Computed values

Rh (No. 225) / PBE / elastic constant C44: 187.9 GPa / Poisson's ratio (Hill average): 0.249 / longitudinal speed of sound in a polycrystal: 6.222 km/s / transverse speed of sound in a polycrystal: 3.594 km/s / elastic Debye temperature: 491.0 K; vs measured: C44 = 184.1 GPa (single crystal, 300 K), Poisson's ratio = 0.26 (fcc, 293 K), longitudinal speed of sound = 6190 m/s, transverse speed of sound = 3470 m/s, Debye temperature = 480 K (low-temperature value)
vanadium niobium nitride (VNbN<sub>2</sub>) (No. 156) / MACE-MPA-0 (machine-learned potential) (remark: doubtful: it relaxed to a cell whose proportions differ from the given one's by over 8%) / elastic constant C44: 40.45 GPa / Poisson's ratio (Hill average): 0.403 / longitudinal speed of sound in a polycrystal: 6.133 km/s / transverse speed of sound in a polycrystal: 2.475 km/s / elastic Debye temperature: 365.8 K
Nb<sub>2</sub>Hf<sub>2</sub>C<sub>3</sub>N (No. 160) / PET-MAD-S 1.6 (machine-learned potential) / elastic constant C44: 183.8 GPa
Y-Sc-Pb compound YScPb (No. 139) / PET-OMat-S (machine-learned potential) / elastic constant C44: 31.85 GPa
Be-Zn compound Be<sub>5</sub>Zn (No. 191) / PET-OMAD-S (machine-learned potential) / elastic constant C44: 83.65 GPa / Poisson's ratio (Hill average): 0.173 / longitudinal speed of sound in a polycrystal: 8.186 km/s / transverse speed of sound in a polycrystal: 5.147 km/s / elastic Debye temperature: 805.0 K
AlGa<sub>2</sub>SbAs<sub>2</sub> (No. 156) / PET-OMat-S (machine-learned potential) / elastic constant C44: 29.59 GPa
MgHgSeTe (P3m1) / PET-MAD-S 1.6 (machine-learned potential) / elastic constant C44: 9.28 GPa / Poisson's ratio (Hill average): 0.368 / longitudinal speed of sound in a polycrystal: 3.132 km/s / transverse speed of sound in a polycrystal: 1.431 km/s / elastic Debye temperature: 152.0 K
CaPb2AsBi (P3m1) / PET-OMAD-S (machine-learned potential) / elastic constant C44: 12.88 GPa
B2 ScPt (Pm-3m) / RPBE / elastic constant C44: 50.46 GPa / Poisson's ratio (Hill average): 0.355 / longitudinal speed of sound in a polycrystal: 4.112 km/s / transverse speed of sound in a polycrystal: 1.948 km/s / elastic Debye temperature: 247.2 K; vs measured: Debye temperature = 227 K (CsCl type, calorimetric, extrapolated to 0 K)
fcc Ir (Fm-3m) / AM05 / elastic constant C44: 288.1 GPa / Poisson's ratio (Hill average): 0.239 / longitudinal speed of sound in a polycrystal: 5.624 km/s / transverse speed of sound in a polycrystal: 3.292 km/s / elastic Debye temperature: 451.3 K; vs measured: C44 = 262 GPa (fcc), Poisson's ratio = 0.26, longitudinal speed of sound = 5285 m/s (polycrystal, 293 K), transverse speed of sound = 3.29 km/s (polycrystal), Debye temperature = 425 K (A1)
silver indium gallium selenide (Ag<sub>2</sub>InGaSe<sub>4</sub>) (No. 82) / PBEsol / elastic constant C44: 21.74 GPa / Poisson's ratio (Hill average): 0.370 / longitudinal speed of sound in a polycrystal: 3.697 km/s / transverse speed of sound in a polycrystal: 1.681 km/s / elastic Debye temperature: 191.1 K
Pb2SnTiO6 (P4/mmm) / SevenNet-l3i5 (machine-learned potential) / elastic constant C44: 72.42 GPa
tantalum niobium nitride (TaNbN<sub>2</sub>) (No. 187) / PET-OMat-S (machine-learned potential) / elastic constant C44: 194.0 GPa / Poisson's ratio (Hill average): 0.231 / longitudinal speed of sound in a polycrystal: 7.396 km/s / transverse speed of sound in a polycrystal: 4.376 km/s / elastic Debye temperature: 648.4 K
L12 NbZn3 (Pm-3m) / LDA / elastic constant C44: 122.4 GPa / Poisson's ratio (Hill average): 0.250 / longitudinal speed of sound in a polycrystal: 5.800 km/s / transverse speed of sound in a polycrystal: 3.349 km/s / elastic Debye temperature: 460.4 K
tantalum nitride (TaN) (No. 186) / PET-MAD-S 1.6 (machine-learned potential) / elastic constant C44: 73.12 GPa / Poisson's ratio (Hill average): 0.353 / longitudinal speed of sound in a polycrystal: 5.571 km/s / transverse speed of sound in a polycrystal: 2.656 km/s / elastic Debye temperature: 379.7 K
MnMgSSe (No. 160) / MACE-MPA-0 (machine-learned potential) (remark: not the ground state) / elastic constant C44: 33.73 GPa
α-cristobalite SiO<sub>2</sub> (No. 92) / LDA / elastic constant C44: 70.00 GPa; vs measured: C44 = 67.2 GPa (single crystal, Brillouin scattering)
Cd<sub>3</sub>HgS<sub>2</sub>Se<sub>2</sub> (No. 156) / MACE-MPA-0 (machine-learned potential) / elastic constant C44: 11.96 GPa / Poisson's ratio (Hill average): 0.353 / longitudinal speed of sound in a polycrystal: 3.353 km/s / transverse speed of sound in a polycrystal: 1.598 km/s / elastic Debye temperature: 175.3 K
Pd-Ni compound Pd<sub>2</sub>Ni<sub>3</sub> (No. 166) / EAM (force field) / elastic constant C44: 45.51 GPa
Y2Sc4InN7 (I4mm) / MACE-MPA-0+D3(BJ) (machine-learned potential) / elastic constant C44: 139.7 GPa / Poisson's ratio (Hill average): 0.201 / longitudinal speed of sound in a polycrystal: 8.231 km/s / transverse speed of sound in a polycrystal: 5.034 km/s / elastic Debye temperature: 713.7 K
hafnium cadmium aluminum carbide (Hf<sub>4</sub>CdAlC<sub>2</sub>) (No. 187) / MACE-MPA-0 (machine-learned potential) / elastic constant C44: 66.20 GPa
Li2BiNbO6 (R3) / MACE-MPA-0 (machine-learned potential) / elastic constant C44: 17.88 GPa / Poisson's ratio (Hill average): 0.328 / longitudinal speed of sound in a polycrystal: 4.554 km/s / transverse speed of sound in a polycrystal: 2.307 km/s / elastic Debye temperature: 332.2 K
CaAl2Si2-type Cd<sub>2</sub>BaAs<sub>2</sub> / PET-OMAD-S (machine-learned potential) / elastic constant C44: 23.51 GPa / Poisson's ratio (Hill average): 0.266 / longitudinal speed of sound in a polycrystal: 3.585 km/s / transverse speed of sound in a polycrystal: 2.023 km/s / elastic Debye temperature: 223.9 K
Ru-Pt compound Ru<sub>5</sub>Pt (No. 187) / PET-OMAD-S (machine-learned potential) / elastic constant C44: 125.2 GPa
copper zinc oxide (CuZn<sub>2</sub>O<sub>3</sub>) (No. 156) / SevenNet-0 (machine-learned potential) / elastic constant C44: 23.58 GPa / Poisson's ratio (Hill average): 0.397 / longitudinal speed of sound in a polycrystal: 5.484 km/s / transverse speed of sound in a polycrystal: 2.268 km/s / elastic Debye temperature: 332.4 K
indium aluminum nitride (In<sub>4</sub>AlN<sub>5</sub>) (No. 160) / MACE-MPA-0 (machine-learned potential) / elastic constant C44: 44.31 GPa
B2 InPd / LDA / elastic constant C44: 61.03 GPa / Poisson's ratio (Hill average): 0.394 / longitudinal speed of sound in a polycrystal: 4.269 km/s / transverse speed of sound in a polycrystal: 1.788 km/s / elastic Debye temperature: 236.4 K
Sn<sub>3</sub>TiS<sub>3</sub>Se<sub>5</sub> (No. 156) / MACE-MPA-0+D3(BJ) (machine-learned potential) / elastic constant C44: 8.51 GPa / Poisson's ratio (Hill average): 0.252
Li-Ag-Cu-Bi compound Li<sub>4</sub>AgCuBi<sub>2</sub> (No. 160) / PET-OMat-S (machine-learned potential) / elastic constant C44: 13.45 GPa
Fe<sub>3</sub>C<sub>2</sub>Ge (No. 194) / PET-OMat-S (machine-learned potential) / elastic constant C44: 16.71 GPa / Poisson's ratio (Hill average): 0.400 / longitudinal speed of sound in a polycrystal: 5.513 km/s / transverse speed of sound in a polycrystal: 2.247 km/s / elastic Debye temperature: 353.5 K
Co2OS (R3m) / PET-OMat-S (machine-learned potential) (remark: doubtful: it relaxed to a cell whose proportions differ from the given one's by over 8%) / elastic constant C44: 57.05 GPa / Poisson's ratio (Hill average): 0.327 / longitudinal speed of sound in a polycrystal: 5.694 km/s / transverse speed of sound in a polycrystal: 2.886 km/s / elastic Debye temperature: 412.7 K
Al2SbAs (P-4m2) / SevenNet-0 (machine-learned potential) / elastic constant C44: 27.59 GPa / Poisson's ratio (Hill average): 0.327 / Vickers hardness (empirical estimate): 3.301 GPa / longitudinal speed of sound in a polycrystal: 4.663 km/s / transverse speed of sound in a polycrystal: 2.362 km/s / elastic Debye temperature: 264.2 K